CuGaSe2 (R-3m) / r²SCAN / V/N 23 A^3/atom; vs observed: CuGaSe2 (I-42d): volume = 21.76 Å³/atom (293 K, diffraction)
monoclinic Al5Cu3 (No. 10) / HSE12s+SOC / V/N 15 A^3/atom
Ga5AlN5As (P3m1) / LDA / V/N 13 A^3/atom
tetragonal HgRb2GeSe4 (No. 82) / r²SCAN / V/N 33 A^3/atom
monoclinic Sc5ZrC3 (No. 8) / PBEsol / V/N 17 A^3/atom
tetragonal ordered Sn0.75Ge0.25O2 (No. 115), (110)-plane biaxial strain: -1% / r2SCAN+D3(BJ)-ATM / V/N 13 A^3/atom
Mg3ZnO4 (Cmmm), +3.6% biaxial strain in the (001) plane / rigid-ion Morse (force field) / V/N 10 A^3/atom
tetragonal IrTa (No. 123), ε_[100] = +0.5%, uniaxial / mBEEF / V/N 15 A^3/atom; vs observed: unstrained IrTa (Pmma): volume = 15.47 Å³/atom (diffraction)
Td-WSe2 / PET-OMat-S+D3(BJ) (machine-learned potential) / V/N 20 A^3/atom; vs observed: WSe2 (P63/mmc): volume = 20.26 Å³/atom (diffraction)
beta-MoGe2, ε_[001] = +1.6%, uniaxial / OFR2 / V/N 15 A^3/atom; vs observed: unstrained MoGe2 (Pnma): volume = 15.65 Å³/atom (diffraction)
InAlS2 (C2) / LDA / V/N 23 A^3/atom
trigonal ordered Mg0.25Zn0.75Se0.5Te0.5 (No. 156) / SevenNet-0 (machine-learned potential) / V/N 28 A^3/atom
CsMgAgS2 (Cmme), -3% biaxial strain in the (010) plane / r²SCAN / V/N 27 A^3/atom
Pb2SnBr6 (R-3m), at 3 GPa / LDA / V/N 29 A^3/atom
cubic ordered Mg0.75Hg0.25Te (No. 215) / r2SCAN+D3(BJ) / V/N 34 A^3/atom
Cu3Au-type Pt3Ni / PBEsol / V/N 14 A^3/atom
orthorhombic Ta2AlScO8 (No. 44) / PBEsol / V/N 11 A^3/atom
orthorhombic Al3Ti (No. 47) / BEEF-vdW / V/N 16 A^3/atom
monoclinic ordered Ba0.5Sr0.5Pb2Te3 (No. 12), ε_[010] = -2.4%, uniaxial / PET-OMAD-S (machine-learned potential) / V/N 35 A^3/atom
Y2Ni6B (Fm-3m) / r²SCAN / V/N 13 A^3/atom
CrB-type CoY / rev-vdW-DF2 / V/N 19 A^3/atom
Mg4MnSe2Te3 (Imm2) / AM05 (remark: not the ground state) / V/N 31 A^3/atom
Ge2AsPSe2 (P-1) / MACE-MPA-0+D3(BJ) (machine-learned potential) / V/N 24 A^3/atom
monoclinic NiCaBa (No. 11) / HISS / V/N 36 A^3/atom